DFT results

DFT (PBEsol) run on NbW4 [Fmmm], -2% uniaxial deformation along [010] finished: lattice constant a = 3.184 Å, lattice constant b = 4.396 Å, lattice constant c = 22.70 Å, density = 17.32 g/cm³, mean distance to the nearest neighbour = 2.714 Å, shortest distance from Nb to its first shell of neighbours = 2.714 Å
EAM (force field) run on TiWAl2 [I4/mmm] finished: elastic constant C44 = 35.96 GPa, Poisson's ratio (Hill average) = 0.400
DFT (PBE) run on Ta3Se5S, sheet finished: formation energy = -0.9 eV per atom
DFT (PBEsol) run on Fe2CoPd [P4/mmm], -3.6% uniaxial deformation along [001] finished: lattice constant a = 2.735 Å, lattice constant c = 6.428 Å, density = 9.566 g/cm³, mean distance to the nearest neighbour = 2.464 Å, shortest distance from Fe to its first shell of neighbours = 2.411 Å, longest distance from Fe to its first shell of neighbours = 2.878 Å
PET-OMAD-S (machine-learned potential) run on hcp Mg [P63/mmc], -1.5% biaxial strain in the (10-10) plane finished: lowest optical phonon at the zone centre (negative if imaginary) = 129.3 cm⁻¹
optB88-vdW run on Ca2N [R-3m] finished: density of states within about 0.2 eV of the Fermi level = 0.308 states/eV per atom, mean Fermi velocity = 4.497 10⁵ m/s
optB88-vdW run on Pb3S2Se [Immm] finished: lowest optical phonon at the zone centre (negative if imaginary) = -25.53 cm⁻¹
MACE-MPA-0 (machine-learned potential) run on ordered MnS0.8Se0.2 [Cm] finished: lowest optical phonon at the zone centre (negative if imaginary) = 49.35 cm⁻¹
PBE+D3(BJ) run on GeSSe [P3m1] finished: elastic constant C44 = 11.19 GPa, Poisson's ratio (Hill average) = 0.264
DFT (PBE) run on ordered Hf0.5Zr2.5Ti2Si3 [Amm2], +3% (001) biaxial strain finished: volume = 18 Å³ per atom
DFT (PBEsol) run on CuO [P4_2/mmc] finished: volume = 11 Å³ per atom [experimental value: CuO (C2/c): volume = 10.11 Å³/atom (diffraction)]
DFT (PBEsol) run on ScGaN2 [P4/mmm] finished: density = 5.682 g/cm³, mean distance to the nearest neighbour = 2.179 Å
WC run on ZnCd5Te6 [P31m], -1% (0001) biaxial strain finished: energy relative to the unstrained cell = 1.375 meV/atom, mean in-plane stress, positive in tension = -0.757 GPa
DFT (r2SCAN) run on CsAgF3 [I4/mcm], -1.2% (100) biaxial strain finished: lattice constant c = 8.624 Å, density = 5.718 g/cm³, mean distance to the nearest neighbour = 2.315 Å, shortest distance from Ag to its first shell of neighbours = 2.102 Å, longest distance from Ag to its first shell of neighbours = 2.156 Å, strain normal to the (100) plane = 1.418 % [experimental value: unstrained CsAgF3 (I4/mcm): a = 6.489, c = 8.52 Å (powder, X-ray diffraction)]
DFT (PBE) run on wurtzite ZnSe [P6_3mc], under biaxial strain of +3% in the (0001) plane, other dimensions fixed finished: theoretical band gap = 1.0 eV [experimental value: unstrained ZnSe (wurtzite, P63mc): band gap = 2.83 eV (300 K, direct)]
PET-OMat-S (machine-learned potential) run on ordered Cd0.5Hg0.5Se [R3m] finished: volume = 30 Å³ per atom